First-principles data

r2SCAN predicts that trigonal Ga₂AlAs₃ in P3m1 (under 4 GPa pressure) has a relative change in volume ΔV/V_0 of -4.723 %.

PBEsol+DMFT gives rhombohedral Ti₂GeO in R3m a largest local d moment surviving at long times in the paramagnet of 0.197 μ_B, a largest instantaneous d-shell magnetic moment of 1.602 μ_B and a mass enhancement factor of 1.250.

PBEsol predicts that tetragonal Ag₂Cu₂InSn in I4mm has an electronic DOS in a window of about ±0.2 eV centered on the Fermi energy of 0.347 states/eV per atom, a Hill-averaged shear modulus G_H of 14.43 GPa, a Young's modulus (Voigt–Reuss–Hill average) of 41.18 GPa, an elastic stiffness constant C11 of 114.4 GPa, an elastic stiffness constant C12 of 74.08 GPa and an elastic stiffness constant C13 of 78.75 GPa.

PBEsol gives orthorhombic silicon carbide in Imm2 (remark: without LO-TO splitting) an ω_max(Γ) of 908 1/cm. In experiments on SiC (3C (zinc blende), F-43m), the highest zone-centre phonon is 797.5 cm⁻¹ (292 K, FTIR reflectance).

GFN1-xTB (tight binding) predicts that rhombohedral NbW₆ in R-3m has an elastic stiffness constant C44 of 119.2 GPa, a Poisson's ratio (Voigt–Reuss–Hill average) of 0.298, a longitudinal wave velocity of the polycrystalline aggregate of 5.345 km/s, an isotropic aggregate V_S of 2.867 km/s and a Debye temperature derived from elastic moduli of 372.7 K.

HSE06 predicts that NbTa2Mo in F-43m has a V/N of 17 Å³ per atom.

HSE06 gives trigonal Hg₃Mg₃Se₅Te in P3m1 a theoretical E_g^dir of 0.747 eV and a directionally averaged hole effective mass (harmonic mean) of 0.258 m0.

MACE-MPA-0 (machine-learned potential) gives MnOsAl in P4/nmm (remark: without LO-TO splitting) an ω_max(Γ) of 309 1/cm.

HISS predicts that orthorhombic Ti₂HfIn in Cmmm has a theoretical bandgap energy of 0.0 eV.

vdW-DF2 gives tetragonal ZrTi₂Al₂ in P4/mbm an electronic DOS in a window of about ±0.2 eV centered on the Fermi energy of 1.102 states/eV per atom.

PET-OMat-S (machine-learned potential) gives monoclinic WMo₅ in C2/m (remark: without LO-TO splitting) an ω_max(Γ) of 251 1/cm.

PBEsol gives tetragonal Ti₂Pt₂GaSb in I-42d a V/N of 18 Å³ per atom.

PET-OMat-S (machine-learned potential) predicts that tetragonal TiCo₄Ge₃ in I4/mmm has an E_f of -0.3 eV per atom.

PBEsol gives cubic tungsten in Pm-3n ([110] axis strained uniaxially by +0.5%) a V/N of 16 Å³ per atom. In experiments on unstrained W (Pm-3n), the volume is 16.42 Å³/atom (diffraction).

PBEsol predicts that rhombohedral HfGe₃Si₂N₈ in R3m has a directionally averaged hole effective mass (harmonic mean) of 0.669 m0, a Hill-averaged shear modulus G_H of 121.2 GPa, a Young's modulus (Voigt–Reuss–Hill average) of 311.7 GPa, an elastic stiffness constant C11 of 433.6 GPa and an elastic stiffness constant C12 of 163.0 GPa.

HSE06 predicts that tetragonal Cu₂AlBSe₄ in I-4 ([001] axis strained uniaxially by +1.5%) has a V/N of 19 Å³ per atom.

LDA predicts that monoclinic As₂OSe₂ in C2/m has a directionally averaged hole effective mass (harmonic mean) of 0.530 m0.

PBEsol gives tetragonal RhNiCu in P4mm a lowest Γ-point phonon frequency excluding acoustic modes (imaginary reported as negative) of 88.84 1/cm.

PET-OMat-S (machine-learned potential) gives tetragonal Zr₂Au₃Ag in P4mm a V/N of 19 Å³ per atom.

vdW-DF3-opt1 gives tetragonal MgY₂Ag in P4/mmm (remark: without LO-TO splitting) an ω_max(Γ) of 229 1/cm.

r²SCAN-L predicts that ZrNbC2 in R-3m has a V/N of 12 Å³ per atom.

PBEsol+SOC gives tetragonal TiPt₃ in I4/mmm an electronic DOS in a window of about ±0.2 eV centered on the Fermi energy of 0.635 states/eV per atom.

rev-vdW-DF2 gives rhombohedral AgTaCl₆ in R-3 a lowest Γ-point phonon frequency excluding acoustic modes (imaginary reported as negative) of 43.99 1/cm.

MS-PBEl gives monoclinic YB in P2₁/m a V/N of 19 Å³ per atom.

PET-OMAD-S (machine-learned potential) predicts that tetragonal GaAlPN in P-4m2 has an E_f of -0.5 eV per atom.

r²SCAN+D3(BJ) predicts that Ca3V2O8 in C2/m has a V/N of 13 Å³ per atom.

r2SCAN predicts that orthorhombic In₂GaAl₃P₆ in C222 has a directionally averaged hole effective mass (harmonic mean) of 0.294 m0.

r2SCAN predicts that trigonal ordered LuIn₁.₅Ga₁.₅N₄ in P3m1 has a m_e* of 0.16 m0.

HSE06 gives orthorhombic HfScCoNi in Amm2 a V/N of 16 Å³ per atom.

r2SCAN predicts that hexagonal CaSb in P6₃/mmc has an E_f of -1.1 eV per atom.

PET-OMat-S (machine-learned potential) predicts that tetragonal magnesium boron nitride in P4/mmm ((001) plane strained biaxially by +3%) has an E(ε) − E(0) of 13.74 meV/atom and a mean in-plane normal stress in the tension-positive convention of 6.325 GPa.

r2SCAN predicts that rhombohedral Ti₂NiAl₃ in R-3m (remark: doubtful: a missing or small moment may come from starting with too little spin, or none; without LO-TO splitting) has an ω_max(Γ) of 546 1/cm.